We ran revPBE on Zn2Mg2S3Se(11-20) surface (P3m1, no. 156) (d_slab = 9.8 Å) and found that its electron affinity is 3.2 eV.
We ran PBE+D3(BJ) on a neutral Ga-site vacancy (V_Ga) (next to 1 C and 3 O) in Ga2CO (P3m1, no. 156) (36 atoms/cell) and found that its average DOS within approximately ±0.4 eV of the Fermi level is 0.155 states/eV per atom.
We ran RPBE on a substitutional S impurity (S_Se) in selenium (Se) (Pbam, no. 55) (1 of 32 replaced) (remark: doubtful: it includes the strain energy of another functional's geometry) and found that its ΔE_sub is 0.5 eV.
When Sb4S3SeTe2 (Pm, no. 6) is calculated with r²SCAN+D4, the mh* (harmonic average over directions) is 0.153 mₑ.
We ran GGA-PBEsol on Sb4Se3Te3(110) surface (P-1, no. 2) (d_slab = 7.0 Å) and found that its ionisation energy is 4.9 eV.
We ran GGA-PBE on the (001) surface of MnP-type NiSi (Pnma) (8.4 Å film) and found that its vacuum work function is 4.5 eV. In experiments on NiSi (Pnma), the work function is 4.82 eV.
When Na4IrO4 (I4/m) is calculated with r²SCAN+rVV10, the calculated band gap Eg is 0.0 eV.
When Sb substituting for Cd (Sb_Cd) in cadmium tin phosphide (CdSnP2) (R3m, no. 160) (1 of 7 replaced) is calculated with r²SCAN, the average DOS within approximately ±0.4 eV of the Fermi level is 0.154 states/eV per atom.
When Cl substituting for N (Cl_N) (site 1 of 3) in Hf2Ti3C2N3 (R3m, no. 160) (16.7% Cl substitution) is calculated with GGA-PBEsol, the lattice parameter a is 3.120 angstrom, the unit-cell edge length c is 39.65 angstrom, the average distance from the dopant site to its 6 nearest neighbors is 2.709 angstrom and the ΔV_atom/V_atom is 6.487 %.
When SnSiO4 (I41md) is calculated with GGA-PBEsol, the C33 is 570.0 GPa, the C44 is 97.11 GPa, the Γ-point frequency of the computational cell's topmost phonon branch is 854.9 1/cm, the Voigt-Reuss-Hill Poisson ratio ν_VRH is 0.308, the polycrystalline longitudinal sound velocity is 7.677 km s⁻¹ and the transverse elastic wave velocity in the polycrystal is 4.042 km s⁻¹.
When a two-dimensional structure of Sb2SeTe2 (R3m, no. 160) (number of layers: 3) is calculated with r²SCAN+D4, the calculated band gap Eg is 0.2 eV. In the lab, bulk Sb2SeTe2 (alloy, R-3m) shows a band gap of 0.24 eV (300 K, infrared transmission).
When Li3PSe3S (Cm, no. 8) is calculated with PBE+D3(BJ), the V/N is 21 Å³ per atom.
When Ti2ZrN3(001) surface (Immm, no. 71) (d_slab = 13.9 Å) is calculated with PET-MAD-S 1.6 (machine-learned potential), the surface energy σ is 3.1 J/m².
We ran GGA-PBEsol on MgCdZn3S5 (R3m) and found that its calculated lowest direct bandgap is 1.620 eV.
We ran LDA on a neutral S-site vacancy (V_S) (next to 2 Mo and 1 Ti) in TaMo2TiS8 (Pmm2, no. 25) (24 atoms/cell) and found that its average DOS within approximately ±0.4 eV of the Fermi level is 0.441 states/eV per atom.
When FeNi(10-10) surface (R-3m, no. 166) (d_slab = 5.7 Å) is calculated with LDA (remark: doubtful: it includes the strain energy of another functional's geometry), the surface energy σ is 3.2 J/m².
We ran SevenNet-0 (machine-learned potential) on AlMn8NbZr2 (P3m1, no. 156) and found that its elastic Debye temperature θD is 277.6 K.
We ran HSE on a (110) film of InBi (about 10 Å thick, with As for the outermost Bi) and found that its ionisation energy is 4.9 eV.
When a (010) surface slab of NiFeB (~8 Å slab cut parallel to the {100} planes of the tetragonal parent structure) is calculated with GGA-PBEsol, the net spin moment is 0.8 μB per atom.
When TaTiGe2Si2(100) surface (C2, no. 5) (d_slab = 8.5 Å) is calculated with r²SCAN, the mean nearest-neighbor separation is 2.589 angstrom, the slab thickness between the outermost nuclei is 6.934 angstrom and the shortest interatomic distance d_min is 2.550 angstrom.
When Nb3Ta2HfN6 (Cm, no. 8) is calculated with GGA-PBE, the calculated band gap Eg is 0.0 eV.
When Cd3F2Cl4 (I4/mmm, no. 139) is calculated with LAK (remark: doubtful: it includes the strain energy of another functional's geometry), the E_form is -1.7 eV atom⁻¹.
When neutral antisite Sn on the Ge sublattice (Sn_Ge) (site 6 of 7) in SnGe7 (R3m, no. 160) (32 atoms/cell) is calculated with GGA-PBEsol, the average DOS within approximately ±0.4 eV of the Fermi level is 0.078 states/eV per atom.
We ran GGA-PBE on Bi2Mg2Ca (P-3m1, no. 164) and found that its E_form is -0.5 eV atom⁻¹.
We ran SCAN on B1 sodium hydride and found that its calculated band gap Eg is 4.3 eV.
We ran LDA on neutral antisite Ga on the S sublattice (Ga_S) in a sheet of gallium(II) sulfide (GaS) (36 atoms/cell) (remark: doubtful) and found that its vacuum work function is 5.2 eV.
When A7 antimony is calculated with GGA-PBE (remark: doubtful), the average DOS within approximately ±0.2 eV of the Fermi level is 0.065 states/eV per atom.
We ran LDA on TiHfC2(11-20) surface (R-3m, no. 166) (d_slab = 7.8 Å) and found that its average DOS within approximately ±0.2 eV of the Fermi level is 0.388 states/eV per atom.
When TiNiS2 (Imm2) is calculated with r²SCAN, the calculated band gap Eg is 0.0 eV.
We ran GGA-PBEsol on a (10-10) surface slab of CrTiSb2 (thickness ≈ 14 Å, As substituted for the outermost Sb) and found that its vacuum work function is 4.7 eV.
We ran vdW-DF-cx on 2H-molybdenum ditelluride (remark: doubtful: it includes the strain energy of another functional's geometry) and found that its E_form is -0.2 eV atom⁻¹. As measured, MoTe2 (P21/m) has a formation enthalpy of -84 kJ/mol, or -0.2902 eV/atom (powder, 298.15 K, quoted from O'Hare and Hope).
When monoclinic barium bismuthate (C2/m, no. 12) is calculated with r²SCAN, the V/N is 17 Å³ per atom. In experiments on it, the volume is 16.51 Å³/atom (diffraction).